Computed values

Y₂Sc₂Al₃N₇ (R-3m, no. 166) ((0001) plane strained biaxially by +2.4%) was studied in PET-OMat-S (machine-learned potential), where its V/N equals 12 Å³/atom.
Within PET-OMat-S (machine-learned potential), Hf₂MoMnAl₂ (Amm2, no. 38) is found to have a V/N of 17 Å³/atom.
Within EAM (force field), W3Ag (Cmmm) (at 3 GPa) is found to have a V/N of 16 Å³/atom.
Within PET-MAD-S 1.6 (machine-learned potential), K₆NbSbSe₈ (R3, no. 146) is found to have a V/N of 33 Å³/atom.
W₂MoO₉ (Cmmm, no. 65) was studied in PET-OMat-S (machine-learned potential), where its V/N equals 15 Å³/atom.
Experimentally, Ru (P63/mmc) has a volume of 13.55 Å³/atom (diffraction). Within PBE, body-centered cubic Ru is found to have a V/N of 14 Å³/atom.
BaTiNi2Sb2 (R3m) (-1% uniaxial strain along [0001]) was studied in PBEsol, where its V/N equals 22 Å³/atom.
As measured, Ag (Fm-3m) has a volume of 17.05 Å³/atom (293 K, diffraction). Ag (Fm-3m, no. 225) was studied in PBEsol, where its V/N equals 17 Å³/atom.
HfNb₃O₈ (Immm, no. 71) ((001) plane strained biaxially by -1%) was studied in MACE-MPA-0 (machine-learned potential), where its V/N equals 12 Å³/atom.
SnSeTe (P6₃mc, no. 186) was studied in LDA, where its V/N equals 27 Å³/atom.
Within MACE-MPA-0 (machine-learned potential), CuZn₃SbO₆ (R-3c, no. 167) is found to have a V/N of 13 Å³/atom.
Within PBE, ordered Cd₀.₂₅Zn₀.₇₅O (P3m1, no. 156) is found to have a V/N of 13 Å³/atom.
Within PBE, Ti₃Sn (Pm-3m, no. 221) is found to have a V/N of 18 Å³/atom.
ordered Ba₀.₅Sr₀.₅TiO₃ (Fm-3m, no. 225) was studied in r2SCAN, where its V/N equals 12 Å³/atom.
Measurements on BaZnF4 (Cmc21) at ambient pressure find a volume of 14.81 Å³/atom (100 K, diffraction). BaZnF4 (R-3m) (at 15 GPa) was studied in PBE+D3(BJ), where its V/N equals 12 Å³/atom.
Experiment gives NaBr (Fm-3m) a volume of 26.64 Å³/atom (diffraction). rock-salt NaBr (Fm-3m, no. 225) was studied in PBEsol+D3, where its V/N equals 25 Å³/atom.
Within r2SCAN, MgHgZn2Te4 (P-4m2) (-0.75% uniaxial strain along [100]) is found to have a V/N of 31 Å³/atom.
Within PBEsol, Cu5AuSn2 (Amm2) (+1% biaxial strain in the (010) plane) is found to have a V/N of 15 Å³/atom.
Within PBEsol, Ti₂HfCN₂ (I4mm, no. 107) ((001) plane strained biaxially by +1.2%) is found to have a V/N of 11 Å³/atom.
WVSi2 (Pmm2) (+1.2% biaxial strain in the (010) plane) was studied in r2SCAN+rVV10, where its V/N equals 14 Å³/atom.
Within MACE-MPA-0 (machine-learned potential), InGaAs2 (Aem2) is found to have a V/N of 27 Å³/atom.
TiGeSi₂N₄O₂ (P1, no. 1) was studied in PET-OMAD-S (machine-learned potential), where its V/N equals 13 Å³/atom.
Within Stillinger-Weber (force field), ordered Cd₀.₂Zn₀.₈S (R3m, no. 160) (-1% strain applied along the [0001] axis) is found to have a V/N of 21 Å³/atom.
Experimentally, GeSe (Pnma) at ambient pressure has a volume of 22.57 Å³/atom (diffraction). rock-salt GeSe (Fm-3m, no. 225) (under 1 GPa pressure) was studied in r2SCAN, where its V/N equals 22 Å³/atom.